At the PBE level, the Re-Ni compound Re₃Ni (P6₃/mmc, hexagonal) shows an electronic DOS in a window of about ±0.2 eV centered on the Fermi energy of 0.412 states/eV per atom.
According to HSEsol, Cd₃Hg₃S₃Se₂Te (P31m, trigonal) (remark: doubtful: it includes the strain energy of another functional's geometry) has a mixing energy relative to CdHgSTe and CdHgSSe in the P3m1 structure of -0.211 meV atom⁻¹.
According to PBEsol, a neutral vanadium antisite on the Mo site in vanadium molybdenum boride VMoB₄ (Pmmm, orthorhombic) (24-atom cell, from the pure elements) has an E_f of -1.40 eV.
At the r2SCAN level, ScAgGe (P31m) shows an electronic DOS in a window of about ±0.4 eV centered on the Fermi energy of 0.206 states/eV per atom.
At the r2SCAN level, the neutral N self-interstitial in tungsten molybdenum nitride WMo₃N₄ (P3̄m1, trigonal) (32-atom cell) shows a maximum host-atom displacement of 0.519 Å.
According to BLYP+D3, the magnesium zinc oxide Mg₃ZnO₄ (Cmmm, orthorhombic) (remark: doubtful) has a harmonic mean of the directional hole effective masses of 1.596 m_e.
At the PBE level, the B₂MgO₆Sr₂(100) surface (C2/m, monoclinic) (4.0 Å film) shows an electron affinity (EA) of 1.53 eV.
According to r2SCAN, the (110) face of mercury telluride HgTe (F4̄3m, cubic) (4.6 Å film) has an ionisation energy of 5.20 eV. Experiment gives HgTe (F-43m) an ionisation energy of 5.5 eV (photoelectric threshold).
According to LDA, AgCl₆CsInK (F4̄3m, cubic) has an effective mass of electrons of 0.24 m_e.
According to PBE, WMoGe2Si2 (Amm2) has an electronic DOS in a window of about ±0.4 eV centered on the Fermi energy of 0.203 states/eV per atom.
According to PET-OMAD-S (machine-learned potential), Hg₄Se₃Te₃Zn₂ (Pm, monoclinic) has an average volume per atom of 29.3 Å^3/atom.
At the rigid-ion Morse (force field) level, quartz (O₂Si) (P3₂21, trigonal) shows an average volume per atom of 12.7 Å^3/atom. In the lab, O2Si (P3221) shows a volume of 12.58 Å³/atom (298 K, diffraction).
At the SevenNet-0+D3(BJ) (machine-learned potential) level, a neutral O vacancy (site 1 of 3) in CaCdSi2O6 (C2/c) (40-atom cell, from the pure elements) shows an E_f of 6.25 eV.
At the PBEsol0 level, the zinc cadmium mercury sulfide ZnCdHg₂S₄ (P4̄2m, tetragonal) (remark: doubtful: it includes the strain energy of another functional's geometry) shows a mixing energy relative to CdHg₃S₄ and Zn₃CdS₄ in the P4̄3m structure of 3.813 meV atom⁻¹.
According to r2SCAN+D3(BJ), the tin platinum sulfide SnPtS₄ (C2/m, monoclinic) has an average volume per atom of 21.1 Å^3/atom.
According to LDA, a (112̄0) surface slab of scandium boride ScB₂ (about 11 Å thick, with Zr for the outermost Sc) has a theoretical band gap of 0.00 eV.